Q: What does PBEsol give for MnTe (P6₃/mmc) (+2% biaxial strain parallel to (0001), zero out-of-plane strain) (remark: doubtful)?
A: The density of states N(E) averaged over approximately EF ± 0.2 eV is 0.347 states/eV per atom.

Q: What does WC give for Co₂Fe₂N (P4/mmm)?
A: The density of states N(E) averaged over approximately EF ± 0.2 eV is 0.927 states/eV per atom, the DOS spin polarization near EF is -40.82 % and the highest spin moment of any atom is 2.261 μ_B.

Task: estimate the PBEsol result for Pd2CoNiO4 (C2/m).
Answer: density of states N(E) averaged over approximately EF ± 0.2 eV 0.484 states/eV per atom, DOS spin polarization near EF 30.00 % and highest spin moment of any atom 0.596 μ_B

Q: What does LDA give for Sn₂CuPt (P-3m1) (biaxial ε∥ = +2%, (0001) plane)?
A: The density of states N(E) averaged over approximately EF ± 0.2 eV is 0.383 states/eV per atom, the average vF is 8.997 10⁵ m/s, the E_strain is 8.174 meV per atom and the direction-averaged in-plane stress σip (positive for tension) is 3.479 GPa.

Q: What does PBE give for TiHfSi₂ (Pmc2₁) (-3% uniaxial strain parallel to [010])?
A: The density of states N(E) averaged over approximately EF ± 0.2 eV is 0.255 states/eV per atom.

Q: What does r2SCAN give for NbN (Fm-3m)?
A: The density of states N(E) averaged over approximately EF ± 0.2 eV is 0.472 states/eV per atom, the average vF is 8.640 10⁵ m/s, the arithmetic mean of the Voigt and Reuss shear moduli is 137.6 GPa, the modulus of elasticity (Hill average) is 361.8 GPa, the elastic stiffness c11 is 688.3 GPa and the elastic stiffness c12 is 142.5 GPa.
Experimentally, it has a shear modulus of 165 GPa (Voigt average of elastic constants measured by neutron scattering), a Young's modulus of 360 GPa (cubic, 298 K), a C11 of 608 GPa (295 K, neutron scattering) and a C12 of 134 GPa (295 K, neutron scattering).

Task: estimate the PBEsol result for NiAs-type SnAu (at a pressure of 4 GPa).
Answer: density of states N(E) averaged over approximately EF ± 0.2 eV 0.312 states/eV per atom, average vF 11.34 10⁵ m/s, Drude ħω_p (rms average over x, y and z) 7.511 eV, unscreened plasma energy in the basal plane 7.731 eV, free-carrier plasma energy in the c direction 7.050 eV and direction-averaged ρλ 10.58 10⁻¹⁶ Ω m²

Task: estimate the PBE result for Ca2FeNbO6 (P4/mmm).
Answer: density of states N(E) averaged over approximately EF ± 0.2 eV 0.293 states/eV per atom, DOS spin polarization near EF -56.56 % and highest spin moment of any atom 2.275 μ_B

Q: What does PBE give for GaCr₃ (Pm-3n)?
A: The density of states N(E) averaged over approximately EF ± 0.2 eV is 0.700 states/eV per atom.

Task: estimate the PBE result for NbTa₄N₅ (P-6m2).
Answer: density of states N(E) averaged over approximately EF ± 0.2 eV 0.037 states/eV per atom

Task: estimate the PBEsol result for K2PbIF6 (Fm-3m).
Answer: density of states N(E) averaged over approximately EF ± 0.2 eV 0.769 states/eV per atom

Task: estimate the PBE result for Co₃Ir (Pm-3m) (in the TaCo₃ lattice).
Answer: density of states N(E) averaged over approximately EF ± 0.2 eV 1.402 states/eV per atom, DOS spin polarization near EF -33.86 % and highest spin moment of any atom 1.542 μ_B